Simulation summary

formula  space group  system  theory  remark  result  experimental value
BGaIn3P5  R3m, No. 160  at the lattice parameters of In3GaBAs5  DFT (r2SCAN)  doubtful: the gap is so narrow that the bands may be crossed or inverted  theoretical band gap 0.02 eV  -
Ba8GeP8Sn3  P1, No. 1  -  DFT-PBEsol  -  theoretical band gap 0.47 eV  -
Hg2Mg5S4Se3  R3m, No. 160  -  DFT-PBEsol  -  electron effective mass 0.11 m_0  -
Se2TeZn3  P3m1, No. 156  -  SevenNet-0 (machine-learned potential)  -  lowest optical phonon frequency at Γ (imaginary shown as negative) 38.51 cm-1  -
AlCr  Fd-3m, No. 227  +3% isotropic strain within the (110) plane  DFT-PBEsol  -  maximum local spin moment 1.530 Bohr magnetons; magnetocrystalline anisotropy energy (positive for an easy axis) -0.004 meV/atom; magneto-crystalline anisotropy energy (MAE) per volume (positive values favour an easy axis) -0.050 MJ/m³; orbital magnetic moment of the most magnetic element -0.006 Bohr magnetons; energy difference ΔE with respect to the unstrained lattice 16.77 meV/atom  -
VPt  P4/mmm  -  PET-OMat-S (machine-learned potential)  -  enthalpy of formation -0.56 eV/atom  -
CoP2  Pa-3  -  SCAN  -  cell volume per atom 13.1 Å^3/atom  -
Ta2Ni  I4/mmm  -  vdW-DF-C09  -  DOS within ~0.2 eV of E_F 0.938 states/eV per atom; average v_F 3.885 10⁵ m/s  -
B2LiNaP4Rb4  Cm, No. 8  at the lattice parameters of K4NaLiB2P4  hybrid DFT (HSE06)  -  theoretical band gap 2.47 eV  -
FeNi  P4/nmm, No. 129  -  DFT (LDA)  -  total magnetic moment per atom 1.45 μ_B/atom  Fe0.5Ni0.5 (alloy, Fm-3m): saturation moment per atom 1.69 μB (experimental value quoted from Swartzendruber et al.)
AlAsS4  I-4  -  SCAN+rVV10  -  enthalpy of formation -0.58 eV/atom  -
Sn3PtS3Se5  P3m1  -  r²SCAN+rVV10  -  enthalpy of formation -0.46 eV/atom  -